DFT results

SnSiC2 in P-4m2, -0.8% uniaxial strain along [100] | DFT (PBE) | lattice constant c 4.776 Å | density 5.408 g/cm³ | mean distance to the nearest neighbour 1.992 Å | shortest distance from Si to its first shell of neighbours 1.935 Å | longest distance from Si to its first shell of neighbours 1.943 Å | mean transverse strain 0.150 %
HfPSbW in Imm2, (001) in-plane biaxial strain of -2.4% | PET-MAD-S 1.6 (machine-learned potential) | volume 18 Å³/atom
AsIZn2 in P-6m2, at 1 gigapascals | DFT (PBEsol) | density of states at the Fermi level 0.203 states/eV per atom | mean Fermi velocity 6.039 10⁵ m/s
L12 AuCu3 | DFT (r2SCAN) (remark: without LO-TO splitting) | highest zone-center phonon frequency 216 cm-1
LiYPCl in R3m, +2.25% biaxial strain in the (0001) plane, other dimensions held | PBE+D3(BJ) | mean distance to the nearest neighbour 2.676 Å | shortest distance from Li to its first shell of neighbours 2.555 Å | longest distance from Li to its first shell of neighbours 2.555 Å
SSeTi, 2D sheet | DFT (PBEsol) (remark: doubtful) | ionization energy 6.2 eV
Hg2Zn5S6Se in R3m, -0.75% biaxial strain in the (0001) plane | Stillinger-Weber (force field) | energy relative to the unstrained cell 0.865 meV/atom | mean in-plane stress, positive in tension -0.837 GPa
pyrite-type AlHO2, under uniaxial strain of +2.4% in the [001] direction, other dimensions fixed | DFT (r2SCAN) | mean distance to the nearest neighbour 1.375 Å | shortest distance from O to its first shell of neighbours 1.184 Å | longest distance from O to its first shell of neighbours 1.184 Å
AsBi3Se6, 2D sheet | PW91+SOC (remark: doubtful) | ionization energy 5.8 eV
ordered Cd0.5Zn0.5Se in Cm | revTPSS | calculated band gap 1.0 eV; vs measured: Cd0.5Zn0.5Se (alloy, F-43m): band gap = 2.1 eV (experimental value quoted from Adachi's 2009 compilation)
AlIn2N4Y in Ama2 | DFT (LDA) | volume 14 Å³/atom
ordered SnSe0.5Te0.5 in Cm | DFT (r2SCAN) (remark: doubtful: the gap is so narrow that the bands may be crossed or inverted) | calculated band gap 0.1 eV
InAlPAs in Pmm2, at 2 GPa | HSE06@PBE | calculated band gap 1.8 eV
CoOsSb4 in P2/m, (001) in-plane biaxial strain of +1% | DFT (LDA) | energy relative to the unstrained cell 3.575 meV/atom | mean in-plane stress, positive in tension 2.778 GPa
InS3Sc, 2D sheet | DFT (PBE) | mean distance to the nearest neighbour 2.472 Å | height between the outermost atoms 6.277 Å | lattice constant a 3.872 Å | mean distance from the S site to its first shell of neighbours 2.568 Å
AsClFe in Pmn2_1 | DFT (LDA) (remark: doubtful) | mean electron effective mass 0.79 m_e
ordered Mg0.5Zn0.5O in P3m1 | RPBE | volume 13 Å³/atom
Zr3Ge3N8 in R3, +2% biaxial strain in the (0001) plane, other dimensions held | DFT (r2SCAN) (remark: doubtful) | mean electron effective mass 1.49 m_e
AlCl2CrO2 in Pmm2, under uniaxial strain of +3% in the [010] direction, other dimensions fixed | SCAN | net magnetic moment 0.5 μB/atom
GeSb2Se2Te2 in R-3m | DFT (LDA) | density of states within about 0.2 eV of the Fermi level 0.424 states/eV per atom
Cd6S3Se2Te in Cm | DFT (PBE) (remark: doubtful: it includes the strain energy of another functional's geometry) | formation energy -0.6 eV/atom
AsGa3NP in P3m1, in the unit cell of Al3NPAs | DFT (PBEsol) | density of states within about 0.2 eV of the Fermi level 0.089 states/eV per atom
Al2Au3Cu2Pd2 in P3m1, uniaxial [0001] strain of -0.75% | DFT (PBEsol) | calculated band gap 0.0 eV
Mn2PdSSe2 in P3m1, in the unit cell of Mn2NiSSe2 | DFT (LDA) | net magnetic moment 1.2 μB/atom